Calculations on Mg$_2$Te$_3$O$_8$ [C2/c] with an optimally tuned hybrid with spin-orbit coupling yield a theoretical VBM–CBM gap of 5.61 eV.
With r2SCAN, against HSE06's band edges, we obtain for Na on Ba's site in Ba3Te2O9 [P63/mmc] a donor level below the CBM of 3.67 eV, an acceptor charge transition level referenced to the VBM of 0.86 eV, a min(E$_T$ − E$_V$, E$_C$ − E$_T$) for the deepest defect level of 0.86 eV, a defect PL peak position of 2.22 eV and a classical capture barrier height in the configuration coordinate diagram of 0.87 eV.
Calculations on SrAg$_2$GeSe$_4$ [I222] with HSE yield a theoretical lowest direct bandgap of 0.76 eV and a theoretical electronic band gap E$_g$ with SOC included of 0.73 eV.
With the study of doping limits (r2SCAN, against HSE06's band edges), we obtain for MgSnAsP [Cc] a VBM-referenced Fermi energy at the hole-doping limit of 0.53 eV and an n-type doping limit below the conduction band minimum of -0.061 eV.
With r2SCAN+U, we obtain for iron orthosilicate (Fe$_2$SiO$_4$) [Pnma] a volume of 11.1 A^3/atom. In the lab, it shows a volume of 10.91 Å³/atom (77 K, diffraction).
With r²SCAN, we obtain for Sc$_2$PtSi$_3$ [Amm2] a volume of 17.1 A^3/atom.
With r2SCAN+rVV10, we obtain for Cu$_2$HgGeTe$_2$Se$_2$ [C2] a bulk modulus K of 60 GPa.
Calculations on Ca$_3$Ga$_2$O$_6$ [I4/mmm] with GGA-PBEsol yield an E$_{form}$ of -2.51 eV/atom.
With a hydrogen-like model (on r2SCAN+rVV10's band mass), we obtain for a Sb-for-Te substitution in zinc telluride (ZnTe) [P6$_4$22] (remark: a hydrogen-like estimate) an acceptor charge transition level referenced to the VBM of 0.02 eV and a min(E$_T$ − E$_V$, E$_C$ − E$_T$) for the deepest defect level of 0.02 eV.
With r²SCAN, we obtain for BaFe$_2$Al$_9$ [P6/mmm] a mass per unit volume of 3.76 g/cm3, an E$_{compound}$ − E$_{competing}$ phases of -11 meV/atom, an E$_{coh}$ of 3.91 eV/atom and a density of states at the Fermi level of 0.46 per eV per atom. Measurements on it find a density of 3.64 g/cm³ (single crystal, measured density).
Calculations on the Pd$_5$InGe (112) surface [P4/mmm] with r²SCAN yield a DFT-r2SCAN adsorption energy of atomic hydrogen of -0.58 eV, a ΔE$_{ads}$(CO) at the r²SCAN level of -1.964 eV and a r2SCAN adsorption energy of H relative to that of CO of 1.39 eV.
With r²SCAN, we obtain for a neutral vacancy on the Se sublattice in Pt$_2$Se$_3$ [R$\bar{3}$m] (Se-rich) a ΔE$_f$ of 1.82 eV.